beta-trisilicon tetranitride, interstitial oxygen atom | r2SCAN | single-atom oxygen binding energy in the host: -1.65 eV | effective volume of one added oxygen atom: 2.6 Å3 | Δμ_tot of the cell upon incorporation of a single O atom: 0.00 Bohr magnetons
hexagonal LaPd6Sb4 in No. 187 | r2SCAN | G-modulus: 31 GPa | Young's modulus of elasticity: 85 GPa
orthorhombic GeRu2 in No. 62 | HSE06 | calculated band gap: 0.00 eV
monoclinic SeTe2Zn3 in No. 9 | r2SCAN+rVV10 | volume: 26.1 A^3/atom
Ti6AlSb in Pm-3, (211) surface | PBEsol | specific surface energy: 1.87 J m-2
NaInO in C2/m | optB86b-vdW | calculated band gap: 0.00 eV
CsCl-type ZnZr, (221) facet | LDA | vacuum work function: 3.96 eV
CuNbO3 in C2/m | DD-RSH-CAM with spin-orbit coupling | calculated band gap: 3.11 eV [lab value: band gap 2.0 eV]
orthorhombic MoTiV2 in No. 71, (010) facet | r2SCAN | specific surface energy: 2.31 J m-2
triclinic AsNi2O6Sb in No. 2, (011) facet | r2SCAN+U+rVV10 | specific surface energy: 0.91 J m-2
HfS in P4/nmm | r2SCAN | ρ: 9.97 g/cc | signed distance to the hull of all other phases (positive above): 236 meV atom⁻¹ | crystal binding energy relative to isolated atoms: 6.11 eV atom⁻¹ | DOS at EF: 0.30 per eV per atom
rhombohedral Pd3Se8 in No. 148, (12-32) facet | r2SCAN+rVV10 | specific surface energy: 0.56 J m-2
ScMo2O6 in P21/c | r2SCAN+rVV10 | Young's modulus of elasticity: 281 GPa
B2 RhY in No. 221 | LDA | ΔHf: -0.83 eV atom⁻¹ [lab value: formation enthalpy -152 kJ/mol, or -0.789 eV/atom]
Y6Cu2Ag in Immm, neutral Cu vacancy, Cu-rich | r2SCAN | ΔEf: 0.79 eV
Sc3Bi2Te in C2/m | r2SCAN+rVV10 (remark: 100% if the elements aren't told apart) | Wulff area fraction of the main facet family: 67 %